Rh₅CaAs₃ in Cmcm, #63 by DFT (r2SCAN) → net magnetic moment μ 0.00 μB per atom
YNiC in P42/mmc by DFT (r2SCAN) → net magnetic moment μ 0.00 μB per atom
Nb₂LiO₅ in P1̄, #2 by DFT (r2SCAN) → net magnetic moment μ 0.00 μB per atom
Pd₂S₃ in Pmmn, #59 by r2SCAN+rVV10 → net magnetic moment μ 0.00 μB per atom
RuCo₁₀B₃ in Fm3̄m, #225 by DFT (r2SCAN) → net magnetic moment μ 1.02 μB per atom
CrAgSe₂ in R3m, #160 by r2SCAN+rVV10 → net magnetic moment μ 0.00 μB per atom; vs experiment: saturation moment per atom 0.7 μB (hexagonal delafossite-type, polar R3m, single crystal, in a saturating field, pulsed-field magnetization)
PdSr₂O₃ in Immm, #71 by r2SCAN+rVV10 → net magnetic moment μ 0.00 μB per atom
Ni₂ZrSrAs₂ in P3̄m1, #164 by r2SCAN+rVV10 → net magnetic moment μ 0.00 μB per atom